First-principles data

Formula, Space group, Case, Functional, Atomic volume [Å3/atom], measured
B4N3P, Imm2, -, PBE+D3(BJ), 10.5, -
Sn2GePb, P3m1, -, SevenNet-0 (machine-learned potential), 35.2, -
K2CoAs2O7, P-421m, -, PBE+U, 17.1, -
Al5As2Sb3, I-4m2, +1% biaxial strain in the (001) plane, SevenNet-l3i5 (machine-learned potential), 28.1, -
ZrTiCo2As2, P-4m2, -, BLYP, 16.4, -
Cd4S3Se, Pm, -, DFT-PBE, 27.2, -
w-boron nitride, P63mc, +1% uniaxial strain along [1-100], PET-OMAD-S (machine-learned potential), 5.9, unstrained BN (F-43m): volume 5.91 Å³/atom (diffraction)
Mg2TiSiO6, R3, -1% uniaxial strain along [1-100], DFT-PBE, 9.7, -
TaTi3Si4, Pmmm, -1% uniaxial strain along [001], PET-OMat-S (machine-learned potential), 15.0, -
Li2MnN2, P-3m1, -0.75% uniaxial strain along [1-100], PET-OMat-S (machine-learned potential), 8.4, -
monoclinic zirconia, -, +0.75% biaxial strain in the (001) plane, DFT-PBE, 12.0, unstrained ZrO2 (P21/c): volume 11.70 Å³/atom (diffraction)
Li2Ca4AgCd, R-3m, -, PBE+D3, 27.7, -
SnGeSi8C10, Pm, -, PET-MAD-S 1.6+D3(BJ) (machine-learned potential), 11.0, -
Sn2C3Si3, P3m1, -, DFT (LDA), 16.3, -
Cd4InGaO6, P2/m, -, MACE-MPA-0 (machine-learned potential), 13.6, -
In2GaAlP4, R3m, -2.4% uniaxial strain along [11-20], DFT-PBE, 23.3, -